DFT results

Crystal  Space group  Case  measured  Method  Remark  Atomic volume [Å3/atom]
ZrMo2S8  C2/m  -  -  r²SCAN+rVV10  -  22.8
RhBiSe  P2_13  at p = 3 GPa  -  DFT-r2SCAN  -  20.7
Co3In2  P4/mmm  -  -  DFT-r2SCAN  -  14.3
Sc6SnGeS4  C2/m  -  -  DFT-PBEsol  -  18.6
Cs2RbAuF6  Fm-3m  -  -  DFT-r2SCAN  -  21.2
ordered GaTe0.5Se0.5  P-6m2  ordering with P-6m2 symmetry, 33% of pairs unlike  -  MACE-MPA-0+D3(BJ) (machine-learned potential)  -  26.7
C26H8Br2F14N2O4  P-1  -  volume 11.57 Å³/atom (100 K, diffraction)  DFT (LDA)  -  10.5
C5H6N2O4  P-1  at p = 3 GPa  C5H6N2O4 (P-1) at ambient pressure: volume 9.88 Å³/atom (293 K, diffraction)  rVV10  -  8.2
Sr2RhCoSi2  P-4m2  +1.2% (001) biaxial strain  -  DFT-r2SCAN  -  24.3
Ga2Al4P5As  Cm  +1% biaxial strain in the (001) plane  -  DFT-PBEsol  -  21.0
Ti4RuZn  P4/mmm  -  -  optPBE-vdW  -  15.9
Mg3Y2Co2  C2/m  +3% (010) biaxial strain  -  MACE-MPA-0 (machine-learned potential)  -  21.4
Fe3Au8  C2/m  non-spin-polarized  -  r²SCAN+rVV10  -  15.5
C2N4O4Te3  C2/c  at 1.5 GPa  -  rVV10  -  16.0
VAu5As  P4/mmm  -  -  HSE12  not the ground state; doubtful: the cell isn't fully relaxed  18.8
L12 CrPt3  Pm-3m  -3% biaxial strain in the (110) plane  unstrained CrPt3 (Pm-3m): volume 14.52 Å³/atom (diffraction)  CHGNet 0.3.0 (machine-learned potential)  -  14.8
CoRhH6  R-3  -  -  DFT-PBEsol  -  5.8
Te4As3PS2  Cm  -  -  MACE-MPA-0+D3(BJ) (machine-learned potential)  -  26.8
TiFe2Si  Fm-3m  -  -  SCAN  -  11.3
NbCu7  Fm-3m  +0.8% (001) biaxial strain  -  DFT-PBEsol  -  12.5
NpP2  P4/nmm  -  -  DFT (LDA)  -  17.0
CaZn  Pnma  -  -  DFT-r2SCAN  -  26.3
W2MoS2Se2Te2  P3m1  +3% (0001) biaxial strain  -  r²SCAN+D3(BJ)  -  22.8
Se  Cmme  at p = 4.5 GPa  Se (P21/c) at ambient pressure: volume 29.25 Å³/atom (150 K, diffraction)  rVV10  -  23.2
XeC2O4F2  C2/m  at p = 1.5 GPa  -  PET-MAD-S 1.6+D3(BJ) (machine-learned potential)  -  15.1
ordered Mg0.5Zn0.5O  P3m1  under uniaxial strain of +1.5% in the [11-20] direction  -  LDA+U  -  11.1
SrAuAs  P-6m2  -  -  DFT (LDA)  -  23.7
TiWRu3Co2Ni  I2_12_12_1  at p = 2 GPa  -  BEEF-vdW  -  13.0
Ba2GeF8  C2/m  -  -  DFT-r2SCAN  -  17.2
InSbTe2  C2/m  at 4 GPa  -  DFT-PBEsol  -  28.2
C12H12N2Te2  P-1  -  volume 11.63 Å³/atom (93 K, diffraction)  HSE06+D3  -  11.7
V2O  P-3m1  -  -  DFT-PBEsol  -  10.2